Task: estimate the PBE+D3(BJ) result for ordered InSe0.5S0.5 (space group Cm).
Answer: volume 27.8 Å³ per atom

Q: What does DFT (LDA) give for the (010) facet of B27 TiSi (thickness t = 9.1 Å) (remark: doubtful: it includes the strain energy of another functional's geometry)?
A: The surface energy is 2.26 J/m².

Task: estimate the DFT-PBEsol result for NbAs2 (space group C2/m).
Answer: volume 17.7 Å³ per atom
In experiments on it, the volume is 18.01 Å³/atom (295 K, diffraction).

Task: estimate the DFT-PBEsol result for the (010) facet of Ti2ZrN3 (space group Immm) (thickness t = 6.5 Å).
Answer: density of states within about 0.2 eV of the Fermi level 0.408 states/eV per atom

Task: estimate the PBE0@PBE result for a two-dimensional crystal of HfSSe (space group P3m1) (N = 2 layers) (remark: doubtful: the k-mesh, or the interpolation on it, may be too coarse).
Answer: ionization energy 6.48 eV

Q: What does DFT-PBE give for the (11-20) facet of In3PAsSb (space group P3m1) (thickness t = 6.6 Å)?
A: The calculated smallest direct gap is 0.712 eV.

Task: estimate the DFT-PBEsol result for a neutral Al vacancy in AlIn2As3 (space group I-4m2) (30-atom host supercell).
Answer: calculated widest gap near the Fermi level 0.247 eV and calculated gap between filled and empty levels 0.000 eV

Task: estimate the PBE+D3(BJ) result for Se-site Sb in a sheet of ordered AlSe0.5S0.5 (site fraction 1/9) (remark: doubtful: it includes the strain energy of another functional's geometry).
Answer: substitution energy 2.88 eV

Task: estimate the DFT-PBE result for a neutral Ga antisite on the As site (site 4 of 5) in Al4Ga2PAs5 (space group P3m1) (36-atom host supercell).
Answer: calculated widest gap near the Fermi level 0.331 eV and calculated gap between filled and empty levels 0.000 eV

Q: What does DFT-r2SCAN give for a neutral Si vacancy (site 2 of 8) in TaTi2HfSi8 (space group Pm) (24-atom simulation cell, with respect to the elemental phases)?
A: The formation energy is 0.14 eV.

Q: What does DFT (LDA) give for the (001) surface of beta-RuP4 (space group P-1) (11.6 Å film)?
A: The calculated band gap is 0.16 eV.
Experimentally, bulk RuP4 (h, triclinic, P-1) has a band gap of 0.64 eV (powder, 400 to 550 K, thermal gap, twice the resistivity activation energy, resistivity vs temperature).

Q: What does DFT-r2SCAN give for ordered MgSn0.5Si0.5O3 (space group R3) (remark: doubtful)?
A: The hole mass (harmonic mean over directions) is 2.109 m_e.

Task: estimate the DFT-PBEsol result for a two-dimensional crystal of VCl3.
Answer: highest zone-centre vibration of the computed cell 361.6 cm⁻¹ and largest spin moment on one atom 1.823 μB

Task: estimate the Tersoff (force field) result for the (100) facet of CSi3 (space group Fmm2) (thickness t = 8.5 Å).
Answer: surface energy 1.57 J/m²

Task: estimate the WC result for a (110)-oriented film of Sn2InAu (film thickness ~7 Å, plane indexed on the ordered lattice, Cu replacing the outermost In atoms).
Answer: work function 4.30 eV

Q: What does DFT-PBE give for the (110) surface of Ni3In2Bi2 (space group C2/m) (11.9 Å film)?
A: The density of states within about 0.2 eV of the Fermi level is 0.576 states/eV per atom.

Task: estimate the SevenNet-0 (machine-learned potential) result for TiZrO4 (space group Cmmm).
Answer: volume 12.0 Å³ per atom

Task: estimate the DFT-PBEsol result for a neutral S vacancy (next to 3 W) in a sheet of W2MoS6 (27-atom cell).
Answer: height between the outermost atoms 3.235 Å, mean outward shift of the defect site's first shell of neighbours -0.030 Å and largest shift of a host atom 0.074 Å

Task: estimate the DFT-PBEsol result for the (100) facet of GeZrO4 (space group Cmmm) (thickness t = 13.2 Å).
Answer: ionization energy 7.73 eV

Task: estimate the vdW-DF-cx result for the (11-20) facet of Ga2AsBi (space group R3m) (thickness t = 8.5 Å).
Answer: calculated smallest direct gap 0.706 eV

Task: estimate the DFT-PBE result for a two-dimensional crystal of Bi3SbSe6.
Answer: calculated band gap 0.73 eV

Q: What does PBE+D3 give for the (100) surface of orthorhombic MgSiN2 (space group Pna21) (5.3 Å film) (remark: doubtful: it includes the strain energy of another functional's geometry)?
A: The surface energy is 2.22 J/m².

Task: estimate the MACE-MPA-0 (machine-learned potential) result for the (110) facet of SnS2 (space group I-42d) (thickness t = 15.2 Å).
Answer: surface energy 0.42 J/m²

Q: What does PET-OMAD-S (machine-learned potential) give for ZrTa3Si2Ge2 (space group Fmmm)?
A: The formation energy is -0.30 eV per atom.

Q: What does DFT-PBEsol give for Mg-site In (7-fold site) in Mg3Sb2 (space group P-3m1) (site fraction 1/18)?
A: The lattice constant a is 4.568 Å, the lattice constant c is 7.196 Å, the mean distance from the doped site to its 7 nearest neighbours is 3.028 Å and the change in volume per atom is 0.779 %.

Q: What does DFT-PBE give for the (11-20) facet of BeMgO2 (space group P3m1) (thickness t = 13.5 Å)?
A: The ionization energy is 5.18 eV.

Task: estimate the PET-OMat-S (machine-learned potential) result for the (001) facet of MnLaSi2 (space group Cmcm) (thickness t = 10.0 Å).
Answer: surface energy 1.28 J/m²

Q: What does DFT-PBE give for a two-dimensional crystal of Zn2PI?
A: The calculated widest gap near the Fermi level is 1.137 eV and the calculated gap between filled and empty levels is 1.137 eV.

Q: What does DFT-PBEsol give for the (10-10) facet of NiPd (space group R-3m) (thickness t = 6.1 Å)?
A: The mean distance to the nearest neighbour is 2.461 Å, the distance between the film's outermost nuclei is 4.968 Å and the shortest distance between two atoms is 2.365 Å.

Q: What does PET-OMat-S (machine-learned potential) give for W3CrTa4N8 (space group P3m1)?
A: The volume is 10.5 Å³ per atom.

Q: What does DFT-PBEsol give for the (010) facet of ordered In0.75Ga0.25P (space group Cm) (thickness t = 6.1 Å)?
A: The ionization energy is 5.25 eV.

Q: What does DFT-PBEsol give for WVSi4 (space group C2/m)?
A: The lowest optical phonon at the zone centre (negative if imaginary) is 200.3 cm⁻¹.